Computed values

Task: estimate the PBEsol result for Cu$_3$Pt (C2/m).
Answer: atomic volume 12.4 A^3/atom

In experiments on unstrained BaTiO3 (P4mm), the volume is 12.81 Å³/atom (298 K, diffraction).
Task: estimate the PBEsol result for tetragonal perovskite BTO ((001) biaxial strain, ε = -1%).
Answer: atomic volume 12.6 A^3/atom

Experiment gives CuGaO2 (R-3m) a volume of 11.32 Å³/atom (diffraction).
Task: estimate the rev-vdW-DF2 result for CuGaO$_2$ (copper gallium oxide) (Cmc2$_1$).
Answer: atomic volume 11.7 A^3/atom

Task: estimate the MACE-MPA-0+D3(BJ) (machine-learned potential) result for W$_3$MoS$_8$ (Imm2) ((001) biaxial strain, ε = -0.8%).
Answer: atomic volume 17.7 A^3/atom

Q: What does PBEsol give for GeZr$_2$O$_6$ (Immm) (at p = 4 GPa)?
A: The atomic volume is 10.1 A^3/atom.

Experiment gives AgAlO2 (P63/mmc) a volume of 11.09 Å³/atom (diffraction).
Task: estimate the PBEsol result for delafossite AgAlO2 (R-3m).
Answer: atomic volume 11.0 A^3/atom

Q: What does PET-MAD-S 1.6 (machine-learned potential) give for YLa$_3$O$_6$ (P3m1)?
A: The atomic volume is 15.6 A^3/atom.

Q: What does PBEsol give for ZnLi$_2$O$_4$ (I4$_1$/amd)?
A: The atomic volume is 9.6 A^3/atom.

Task: estimate the PBEsol result for Sr2ZrNbO6 (Pmm2) (at 6 GPa).
Answer: atomic volume 13.1 A^3/atom

Q: What does PBEsol give for ZnHgTe$_2$ (P$\bar{4}$m2)?
A: The atomic volume is 31.0 A^3/atom.

Task: estimate the r2SCAN result for K2TaBiO6 (Fm-3m).
Answer: atomic volume 13.5 A^3/atom

Q: What does PBE+D3 give for Ga4Se3S (P3m1)?
A: The atomic volume is 24.7 A^3/atom.